Li2In2GeSe6 [Cc] was studied in BLYP, where its cell volume per atom equals 29.5 Å3/atom. When it is measured, the volume is 25.68 Å³/atom (296 K, diffraction). Within vdW-DF3-opt2, Si2ON2 [Cmc21] is found to have a formation energy from the elements of -1.75 eV/atom. As measured, it has a formation enthalpy of -887.5 kJ/mol (sinoite, 298.15 K). iridium(IV) selenide (IrSe2) [Pnma] (on the r2SCAN structure) was studied in HSE06 with spin-orbit coupling, where its theoretical E_gap equals 0.66 eV. In the lab, it shows an optical gap of 1.0 eV (orthorhombic, polycrystal, p-type, approximate value). pyrite-type nickel diselenide [Pa-3] was studied in optB88-vdW, where its theoretical E_gap equals 0.00 eV. Within DFT (PBEsol), wurtzite CdS [P63mc] is found to have a lattice parameter a of 4.126 Å and a cell length c of 6.704 Å. When it is measured, a = 4.136, c = 6.714 Å (hexagonal, 300 K). Within DFT (PBE), Ca4Al6WO16 [I-43m] is found to have a c33 of 106 GPa, a c44 of 51.8 GPa and a c66 of 51.8 GPa. Within DFT (PBE), Sc2Al [P6_3/mmc] is found to have a cell volume per atom of 21.3 Å3/atom. orthorhombic iron disilicide was studied in rVV10, where its sound velocity, longitudinal equals 8.31 km s⁻¹, its transverse speed of sound equals 5.04 km s⁻¹ and its Debye characteristic temperature equals 711 K. When FeSi2 (Cmce) is measured, the Debye temperature is 630 K (0 K, calorimetric, heat capacity). geikielite (magnesium titanium trioxide) was studied in r²SCAN+D4, where its highest Γ-point phonon frequency including LO-TO splitting equals 820 cm-1. Within r2SCAN meta-GGA, barium boride (BaB6) [Pm-3m] is found to have a cell volume per atom of 11.2 Å3/atom. As measured, it has a volume of 11.11 Å³/atom (diffraction). wurtzite silver monoiodide was studied in optB86b-vdW, where its effective isotropic shear modulus μ equals 4.47 GPa, its tensile modulus (isotropic) equals 12.8 GPa, its ν (polycrystalline) equals 0.430, its c11 equals 36.2 GPa, its c12 equals 27.9 GPa and its c13 equals 25.9 GPa. Experiment gives it a shear modulus of 4.39 GPa (wurtzite, 298 K, Hill average of measured single-crystal constants, ultrasonic pulse), a Young's modulus of 12 GPa (β), a Poisson's ratio of 0.413 (wurtzite, 298 K, Hill average of measured single-crystal constants, ultrasonic pulse), a C11 of 29.3 GPa (wurtzite, 298 K), a C12 of 21.3 GPa (wurtzite, 298 K) and a C13 of 19.6 GPa (wurtzite, 298 K). Within BLYP, SbSeI [Pnma] (remark: it relaxed far from the starting structure) is found to have a cell volume per atom of 54.2 Å3/atom. Measurements on SbSeI (Pnma) find a volume of 31.15 Å³/atom (diffraction). magnesite (magnesium carbonate) [R-3c] was studied in SCAN, where its theoretical smallest direct band-gap energy E_g,dir equals 6.43 eV. Within r²SCANh, LaOs2 [P63/mmc] is found to have an Os spin moment of 0.21 μB. Na2CdGe2Se6 [Cc] was studied in HSEsol, where its theoretical E_gap equals 2.44 eV. Within DFT (PBEsol), EuIr2Si2 [I4/mmm] is found to have a Eu spin moment of 6.57 μB.